First-principles data

Calculations on alpha-TeVO4 with HSE06 yield a largest spin moment on one atom of 0.808 μB. Calculations on In4Sn [C2/m] with PBEsol yield a density of states within about 0.4 eV of the Fermi level of 0.469 states/eV per atom. Calculations on Nb12VTaZr2 [Imm2] with MACE-MPA-0 (machine-learned potential) yield a volume of 18.5 Å³ per atom. With r2SCAN+D3(BJ)-ATM, we obtain for Os substituting for Ir in CaIrO4 [P21/c] (1 in 4) (remark: doubtful: it includes the strain energy of another functional's geometry) a substitution energy of -1.95 eV. Calculations on Ba4ZrTa2RuO12 [R-3m] with MACE-MPA-0 (machine-learned potential) yield a shear modulus (Hill average) of 40.17 GPa, a Young's modulus (Hill average) of 108.3 GPa, an elastic constant C11 of 197.8 GPa, an elastic constant C12 of 74.04 GPa, an elastic constant C13 of 76.92 GPa and an elastic constant C33 of 220.3 GPa. Calculations on the (101) surface of Ni3Pt2Fe2 [I4/mmm] (7.8 Å thin film) with BEEF-vdW yield a work function of 4.85 eV. With MS-PBEl, we obtain for the (010) surface of Cs2TeO2F4 [C2/m] (12.5 Å film) (remark: doubtful: it includes the strain energy of another functional's geometry) a surface energy of 0.18 J/m². Calculations on a neutral Mo vacancy (site 1 of 2) in Ta3Nb2Mo2P7 [P3m1] (42-atom cell, from the pure elements) with r2SCAN+SOC (remark: doubtful: it includes the strain energy of another functional's geometry) yield a formation energy of 3.20 eV. Calculations on Au3Pt2Cr3 [Cmmm] with PET-OMat-S (machine-learned potential) (remark: not the ground state) yield a shear modulus (Hill average) of 47.23 GPa, a Young's modulus (Hill average) of 127.7 GPa, a highest zone-centre vibration of the computed cell of 234.2 cm⁻¹, an energy of mixing from Cr3Pt5 and Cr3Au5 in the Cmmm structure of 42.04 meV/atom, a Poisson's ratio (Hill average) of 0.352 and a longitudinal speed of sound in a polycrystal of 3.763 km/s. Calculations on the (001) surface of PdTiSi [Pnma] (7.4 Å thin film) with PBEsol yield a surface energy of 2.49 J/m². Calculations on indium-site magnesium (site 2 of 2) in BiIn3Te4 [Pmmn] (1 in every 12 substituted) with r2SCAN yield a density of states within about 0.4 eV of the Fermi level of 0.406 states/eV per atom. With LAK, we obtain for a neutral native bromine interstitial in SnCdNa2Br6 [R3] (30-atom simulation cell) a net spin moment of the cell of 1 μB and a largest spin moment on one atom of 0.321 μB. Calculations on Nb substituting for Cr in CrPt6In [P4/mmm] (1 in 4) with BEEF-vdW yield a density of states within about 0.4 eV of the Fermi level of 0.826 states/eV per atom, a spin polarisation near the Fermi level of 35.86 %, a net spin moment of the cell of 8.527 μB and a largest spin moment on one atom of 2.855 μB. With HSE03, we obtain for the (010) surface of PbCl2-type europium(II) chloride (4.4 Å thin film) an ionization energy of 5.33 eV. With vdW-DF-cx, we obtain for yttrium-site hafnium in a sheet of yttrium iodide (YI3) (1 in every 8 substituted) an electron affinity of 3.78 eV. With r2SCAN+D4, we obtain for the (010) surface of Al2Ga3N2P3 [Cm] (3.6 Å thin film) an electron affinity of 3.29 eV. Calculations on a 2D form of Bi2Sb4SeTe8 [Cm] (2 layers thick) with r2SCAN+D3(BJ) yield an electron effective mass of 0.11 electron masses. Measurements on bulk MoP (P-6m2) find a band gap of 0 eV (a metal, no gap). With HSE06, we obtain for the (110) surface of molybdenum phosphide (MoP) [I4_1md] (6.8 Å thin film) a calculated band gap of 0.00 eV. With HSE06, we obtain for a neutral magnesium vacancy (next to 2 Bi and 10 Mg) in BiMnMg14 [P-6m2] (32 atoms per supercell, pure elements as reference) (remark: doubtful: it includes the strain energy of another functional's geometry) a formation energy of 0.51 eV. With SCAN+rVV10, we obtain for the (010) surface of magnesium telluride (MgTe) [Pmmn] (7.0 Å thin film) (remark: doubtful: it includes the strain energy of another functional's geometry) a surface energy of 0.35 J/m². Calculations on a neutral germanium vacancy in PbGe2Br6 [R-3m] (36-atom simulation cell) with LDA (remark: doubtful: the moment doesn't fit the electron count, so bands are partly filled on this k-mesh) yield a net spin moment of the cell of 1.54 μB and a largest spin moment on one atom of 0.162 μB. Calculations on the (100) surface of Mg3Ge2 [P4_32_12] (8.0 Å thin film) with HSE06 (remark: doubtful: it includes the strain energy of another functional's geometry) yield a surface energy of 0.62 J/m². Calculations on a (100)-oriented slab of Ga3PtBa (~11 Å thick) with PBEsol yield a calculated band gap of 0.00 eV. With HSE06, we obtain for a (0001)-oriented slab of Pb3Ba (about 14 Å thick, with tin in place of the outermost lead) (remark: doubtful) a density of states within about 0.2 eV of the Fermi level of 0.417 states/eV per atom.